PET-OMAD-S (machine-learned potential) predicts that Ir2CuZn3 (space group Cmmm, orthorhombic) (remark: without LO-TO splitting) has a highest optical phonon frequency at Γ of 259 cm^-1.
hybrid DFT (HSE06) predicts that ZrPd5 (space group Cmmm, orthorhombic) has a calculated band gap of 0.00 eV.
DFT-PBEsol gives SrCdSbH (space group P3m1) an electron effective mass of 0.24 m_0.
AK13 gives Ag2In2Se3Te (space group C2, monoclinic) a hole eff. mass (directional harmonic avg.) of 0.385 m_0.
hybrid DFT (HSE06) predicts that Li2BaCdSb2 (space group C2/m) has a calculated band gap of 0.40 eV.
DFT-PBEsol predicts that Ti3C2Ge (space group P6_3/mmc, hexagonal) (+1.6% equibiaxial strain in (0001)) has a volume of 12.3 A^3/atom.
DFT-PBEsol gives Rb2Cd2F4BrCl (space group I4mm, tetragonal) (at 2 GPa) (remark: without LO-TO splitting) a highest optical phonon frequency at Γ of 406 cm^-1.
DFT-PBEsol predicts that MnCo2AuN (space group P4/mmm) (remark: doubtful: two programs disagree under PBEsol; without LO-TO splitting) has a highest optical phonon frequency at Γ of 567 cm^-1.
rMGGAC predicts that Ni2AgIn3 (space group Cmmm, orthorhombic) has a calculated band gap of 0.00 eV.
hybrid DFT (HSE06) gives Zn5S3Se2 (space group R-3m, rhombohedral) a volume of 17.4 A^3/atom.
hybrid DFT (HSE06) gives magnesium orthogermanate (Mg2GeO4) (space group Imma, orthorhombic) (+2% uniaxial deformation along [001]) a longest Mg bond length in the first coordination shell of 2.164 Å and a ⟨ε⊥⟩ of -0.492 %.
r²SCAN+rVV10 gives FeNi7 (space group Fm-3m, cubic) a formation enthalpy of -0.05 eV/atom.
DFT (r2SCAN) gives SrCuH3 (space group Cmc21) (at 2.5 GPa) an a-axis length of 4.882 Å, a b lattice parameter of 10.74 Å, a length of lattice vector c of 4.474 Å, a theoretical density of 4.367 g/cm^3, a mean nearest-neighbour (NN) spacing of 1.781 Å and a smallest first-neighbour distance of hydrogen of 1.604 Å.
r²SCAN+D3(BJ) predicts that Sr2GeO4 (space group Ama2) has a low-frequency dielectric constant of 12.1.
MACE-MPA-0 (machine-learned potential) gives Zn2GeO4 (space group I-42m) a volume of 13.7 A^3/atom. In experiments on Zn2GeO4 (R-3), the volume is 13.41 Å³/atom (diffraction).
hybrid DFT (HSE06) gives PbGe7 (space group P-4m2, tetragonal) (remark: without LO-TO splitting) a highest optical phonon frequency at Γ of 282 cm^-1.
DFT-PBEsol gives BaSe3 (space group P-421m) a volume of 26.9 A^3/atom. Experimentally, it has a volume of 28.15 Å³/atom (diffraction).
DFT (r2SCAN) predicts that Mn2CoSn (space group F-43m, cubic) (uniaxial strain ∥ [111]: +2.4%, transverse dimensions constant) (remark: without LO-TO splitting) has a highest optical phonon frequency at Γ of 239 cm^-1.
DFT-PBEsol gives CaMgAu2 (space group P4/mmm) (+2.4% shear strain between [100] and [001]) (remark: without LO-TO splitting) a highest optical phonon frequency at Γ of 248 cm^-1.
DFT-PBEsol gives AcInS2 (space group P2_1/m, monoclinic) (remark: without LO-TO splitting) a highest optical phonon frequency at Γ of 267 cm^-1.
PBEsol+SOC predicts that In2NAs (space group P-4m2, tetragonal) (-1.6% equibiaxial strain in (001)) has a density of electronic states g(E) within roughly 0.2 eV on either side of the Fermi level of 0.211 states/eV per atom and a ⟨vF⟩ of 2.962 10⁵ m/s.
r²SCAN+rVV10 gives Ag4Cu4Bi3Sb (space group P-43m) (remark: doubtful: it includes the strain energy of another functional's geometry) a ΔH_mix relative to AgCuSb (F-43m) and AgCuBi (F-43m) of -0.038 meV per atom.
GAM predicts that GaAl4N5 (space group R3m) has a volume of 10.9 A^3/atom.
DFT-PBEsol gives MnNi5 (space group Cmmm, orthorhombic) a volume of 10.6 A^3/atom.
DFT (LDA) predicts that Pb2STe (space group R-3m, rhombohedral) (at 2 GPa) (remark: without LO-TO splitting) has a highest optical phonon frequency at Γ of 177 cm^-1.
PBEsol+DMFT gives manganese telluride (MnTe) (space group Cmc2_1, orthorhombic) a largest long-lived d-shell local moment in the paramagnetic state of 4.755 Bohr magnetons and a largest instantaneous d-shell magnetic moment of 4.780 Bohr magnetons.
DFT-PBEsol predicts that K2PbTiTe4 (space group P2/m) (remark: doubtful) has a softest optical mode frequency at q = 0 (negative if unstable) of -53.47 cm^-1.
DFT-PBEsol predicts that InGa6P7 (space group Imm2, orthorhombic) ((001) in-plane biaxial strain of +2.4%, no out-of-plane cell relaxation) (remark: doubtful) has a low-frequency dielectric constant of 13.8.
hybrid DFT (HSE06) gives In2Pd3Zn (space group P4/mmm) a density of electronic states g(E) within roughly 0.2 eV on either side of the Fermi level of 0.289 states/eV per atom.
HISS predicts that Ca4ZnO5 (space group I4, tetragonal) has a calculated lowest direct bandgap of 5.996 eV, a G_Hill of 73.69 GPa, an E_VRH of 183.8 GPa, a stiffness matrix element C11 of 227.7 GPa, a stiffness matrix element C12 of 94.37 GPa and a stiffness matrix element C13 of 66.11 GPa.
HSE12s gives CaMg (space group Pm-3m) a density of electronic states g(E) within roughly 0.2 eV on either side of the Fermi level of 0.759 states/eV per atom and a ⟨vF⟩ of 6.793 10⁵ m/s.
HSE06+D3 gives orthorhombic silicon disulfide (space group Ibam, orthorhombic) a volume of 26.1 A^3/atom. Measurements on SiS2 (Ibam) find a volume of 24.65 Å³/atom (diffraction).